{"formula": "3C-silicon carbide", "measured": "band gap 2.36 eV (3C, approximate)", "xc": "WC", "theoretical E_gap [eV]": 1.30}
{"formula": "Re2S2SeTe", "sg": "P3m1, trigonal", "xc": "r2SCAN+D3(BJ)", "average DOS within approximately ±0.2 eV of the Fermi level [states/eV per atom]": 0.755}
{"formula": "L10 FeNi", "sg": "P4/mmm, tetragonal", "case": "(001) in-plane biaxial strain of +1%", "measured": "unstrained FeNi (alloy, Fm-3m): ordered moment 2.6 μB (for Fe, neutron diffuse scattering)", "xc": "GGA-PBEsol", "average DOS within approximately ±0.2 eV of the Fermi level [states/eV per atom]": 0.646, "mean carrier speed at the Fermi energy [10⁵ m/s]": 4.551, "spin polarisation near the Fermi level [%]": -37.97, "highest spin moment of any atom [μB]": 2.563, "E_strain [meV atom⁻¹]": 1.759, "half-trace of the in-plane stress tensor (compression negative) [GPa]": 2.833}
{"formula": "HfWO4", "sg": "P4/mmm", "xc": "GGA-PBEsol", "volume [Å3/atom]": 10.2}